[r²SCAN] Hf2 S1 Se2 Te1 (P3m1, #156): near-Fermi-level density of states (DOS, window half-width ≈ 0.2 eV) = 0.125 states/eV per atom
[r2SCAN+D3(BJ)] alpha-quartz GeO₂, biaxially strained by +3% in the (0001) plane, cell otherwise fixed: lowest zone-center optical phonon frequency (negative if imaginary) = 113.9 cm-1, one-third of the trace of the high-frequency dielectric tensor = 2.888, static refractive index n(0) averaged over directions = 1.699, optical birefringence (extraordinary minus ordinary) = 0.018; vs measured: unstrained GeO2 (P42/mnm): electronic permittivity 4.1 (in the basal plane); unstrained GeO2 (hexagonal, P3121): size of the birefringence 0.04; unstrained GeO2 (quartz, P3121): refractive index 1.735
[rev-vdW-DF2] 1T-HfSe₂ (P-3m1, #164), at 3 gigapascals: lowest zone-center optical phonon frequency (negative if imaginary) = 101.7 cm-1
[LDA] Ca1 Ge2 Ir1 Ru1 (I-4m2, #119): lowest zone-center optical phonon frequency (negative if imaginary) = 118.7 cm-1
[r²SCAN] Ge1 Ti1 (Pnma, #62), cell parameters taken from ZrGe (remark: without LO-TO splitting): maximum zone-center phonon frequency (no LO-TO splitting) = 217 cm-1
[SCAN] Ge2 Si1 W3 Zr3 (P-62m, #189): near-Fermi-level density of states (DOS, window half-width ≈ 0.2 eV) = 0.986 states/eV per atom
[HSE06] In1 Zn3 Zr2 (Pmm2, #25): calculated VBM–CBM gap = 0.00 eV
[vdW-DF2] ordered AlP₀.₂₅Sb₀.₇₅ (I-42m, #121): lowest zone-center optical phonon frequency (negative if imaginary) = 79.63 cm-1
[PET-OMat-S (machine-learned potential)] Cu2 Gd1 In1 (Fm-3m, #225): lowest zone-center optical phonon frequency (negative if imaginary) = 99.34 cm-1
[HSE06] Co7Cu (Fm-3m): cell volume per atom = 11.9 Å^3/atom
[vdW-DF-cx+U] CaMg2Ga2N4 (Cm): calculated VBM–CBM gap = 1.73 eV
[PBEsol] C1 Nb2 (P4₂/mnm, #136): ρλ figure of merit for c-axis transport = 10.19 10⁻¹⁶ Ω m²
[r2SCAN+D3(BJ)] Al1 I1 S1 (C2/m, #12): lowest zone-center optical phonon frequency (negative if imaginary) = 33.70 cm-1, average lattice thermal conductivity at room temperature = 3.144 W m⁻¹ K⁻¹, mean κ_lat of the monoisotopic crystal at room temperature = 3.156 W m⁻¹ K⁻¹
[mBEEF] BaRu2SiP (I4mm): E_form = -0.78 eV/atom
[HSE06] Ca2 O10 Si1 Sn1 Ti2 (C2, #5), +2.25% (010) biaxial strain: calculated VBM–CBM gap = 4.33 eV
[r2SCAN+rVV10] Pt (P6₃/mmc, #194): near-Fermi-level density of states (DOS, window half-width ≈ 0.2 eV) = 1.617 states/eV per atom, Fermi-surface average of vF = 3.645 10⁵ m/s
[HSE06] wurtzite CdSe, uniaxial strain ε = -0.75% along [11-20]: calculated VBM–CBM gap = 1.55 eV; vs measured: unstrained CdSe (P63mc): band gap 1.74 eV (300 K)
[LDA] ordered Sr₀.₇₅Ca₀.₂₅Br₂ (I4/mmm, #139): E_form = -2.59 eV/atom
[PBEsol] Ag2CuAsO4 (I-4): E_form = -0.60 eV/atom
[SG4] Na1 Rb1 S4 Sb2 (C2, #5): lowest zone-center optical phonon frequency (negative if imaginary) = 38.98 cm-1
[MACE-MPA-0 (machine-learned potential)] Pd1 Ta3 (Pm-3n, #223): E_form = -0.16 eV/atom
[GFN1-xTB (tight binding)] wurtzite InN (P63mc), -3% biaxial strain in the (10-10) plane: strain energy = 12.71 meV per atom, half-trace of the in-plane stress tensor (compression negative) = -3.967 GPa
[PBEsol] TiIrCoGe (I-4m2): E_form = -0.60 eV/atom
[PBEsol] TiNiSi (P-62m): single-crystal elastic constant C33 = 298.6 GPa, single-crystal elastic constant C44 = 138.2 GPa, Poisson's ratio from the Hill-averaged bulk and shear moduli = 0.263, polycrystalline longitudinal sound velocity = 7.513 km/s, polycrystalline shear wave velocity = 4.261 km/s, Debye temperature ΘD from the average sound velocity = 603.2 K